compound & symmetry & case & method & remark & theoretical electronic band gap [eV] & measured \\
\hline
Fe5Pt6Pd & Cmmm & - & TM & - & 0.00 & - \\
TiCdMg$_2$ & P4/mmm, no. 123 & - & HSE06 hybrid DFT & - & 0.00 & - \\
Bi4SSeTe4 & R3m & -2% uniaxial strain along [11-20] & BEEF-vdW & - & 0.26 & - \\
C2H6Hg2O6S2 & C2/c & at 6 GPa & MS0 & - & 3.19 & - \\
AuRhS2 & P2/c & on the lattice of AuCoS2 & DFT-LDA & - & 0.00 & - \\
SrPtCu$_4$ & P$\bar{6}$m2, no. 187 & - & TM & - & 0.00 & - \\
SrMgPd$_2$Hg & I$\bar{4}$m2, no. 119 & in the unit cell of SrMgPd$_2$Zn & HSE06 hybrid DFT & - & 0.00 & - \\
InAl3N4 & Pm & - & rev-vdW-DF2 & - & 2.13 & - \\
Cu$_2$InAlSe$_4$ & Aem2, no. 39 & - & DFT-LDA & - & 0.00 & - \\
C$_8$H$_{20}$Cl$_4$Se$_2$Sn & P2$_1$/c, no. 14 & under 2 GPa & DD-RSH-CAM & - & 5.27 & - \\
Nb$_3$V$_3$Fe$_2$ & Fmmm, no. 69 & Fmmm atomic arrangement with 50% mixed pairs & DFT (PBEsol) & - & 0.00 & - \\
Ca2Si3O8 & C2/m & -0.5% biaxial strain in the (001) plane & B3PW91 & - & 6.66 & - \\
In$_2$Al$_4$N$_3$P$_3$ & P3m1, no. 156 & in the unit cell of In$_2$Al$_4$N$_3$As$_3$ & rSCAN & - & 0.00 & - \\
RuRhCo$_6$ & Pmm2, no. 25 & (001)-plane biaxial strain: -1% & r2SCAN meta-GGA & - & 0.00 & - \\
C6H6O7 & P212121 & - & DD-r2SCANH & - & 9.06 & - \\
Fe₆AlGaSi₄ & P6/mmm & - & DFT-LDA & - & 0.00 & - \\
PdSnTeSe$_3$ & P2$_1$, no. 4 & ε = +2% along [010], all other strain components zero & HSE06 hybrid DFT & - & 0.49 & - \\
Zr$_{27}$O$_{49}$ & P3m1, no. 156 & (11$\bar{2}$0)-plane biaxial strain: +0.8% & optPBE-vdW & doubtful: the gap is so narrow that the bands may be crossed or inverted & 0.11 & - \\
lutetium(III) sulfide & Pnma, no. 62 & uniaxially strained by -1% along [001] & DFT (PBEsol) & - & 0.41 & unstrained Lu2S3 (corundum, R-3c): band gap 3.18 eV \\
HfZr$_3$Se$_6$Te$_2$ & P3m1, no. 156 & under 4.5 GPa & rev-vdW-DF2 & - & 0.00 & - \\
BaSiCl$_6$ & Fm$\bar{3}$m, no. 225 & - & HSE06 hybrid DFT & - & 4.39 & - \\
CsCl-type RhIn & - & - & HSE06 hybrid DFT & - & 0.00 & - \\
LiYbSe$_2$ & R$\bar{3}$m, no. 166 & in the unit cell of LiYbS$_2$ & BEEF-vdW & 4f levels left out & 1.23 & - \\
ScNbO4 & C2/c & - & HSE06 hybrid DFT & - & 4.98 & ScNbO4 (monoclinic wolframite-type, P2/c): band gap 4.8 eV (powder, UV-vis diffuse reflectance) \\
lithium azide & R$\bar{3}$m, no. 166 & - & HSE06 hybrid DFT & - & 4.89 & - \\
CoReS$_4$ & Cmmm, no. 65 & - & DFT-LDA & - & 0.00 & - \\
Hg$_2$Li$_2$SrP$_2$ & R$\bar{3}$m, no. 166 & - & DFT-LDA & - & 0.00 & - \\
Na$_4$Cu$_2$PSb & Amm2, no. 38 & - & evGW@r2SCAN & - & 0.99 & - \\
Mo4AlGeC2 & P-6m2 & +2.4% biaxial strain in the (10-10) plane, other dimensions held & r2SCAN meta-GGA & - & 0.00 & - \\
Rb2SCl4Br2 & I4/mmm & - & HSE06 hybrid DFT & - & 2.56 & - \\
ScPd$_6$Sb & P4/mmm, no. 123 & - & LAK & - & 0.00 & - \\
NbMoCdC & P$\bar{3}$m1, no. 164 & - & PBEsol+DMFT & - & 0.00 & - \\